Computed values

| Formula | Space group | Case | Functional | Theoretical band-gap energy [eV] | lab value |
|---|---|---|---|---|---|
| V$_{3}$TaNb$_{2}$C$_{6}$ | No. 174 | - | r²SCAN | 0.00 | - |
| Al$_{2}$PAs | No. 160 | - | HSEsol | 1.98 | - |
| AlB$_{3}$N$_{4}$ | No. 44 | under an applied pressure of 2 GPa | GFN1-xTB (tight binding) | 0.54 | - |
| LaRu$_{3}$SiSb | No. 187 | under uniaxial strain of +0.8% in the [1$\bar{1}$00] direction | GGA-PBE | 0.00 | - |
| BaClI | No. 216 | in the SrClI lattice | HSE06@PBE | 5.55 | - |
| TiNbS$_{4}$ | No. 65 | - | GGA-PBEsol | 0.00 | - |
| InGaN$_{2}$ | No. 156 | +2% equibiaxial strain in (0001), other strain components zero | HSE06@PBE | 1.00 | In0.5Ga0.5N (alloy, wurtzite, P63mc): band gap = 1.75 eV (film, 295 K, optical absorption) |
| YGa$_{2}$AlN$_{4}$ | No. 6 | (001)-plane biaxial strain: +1.6% | GGA-PBE | 1.30 | - |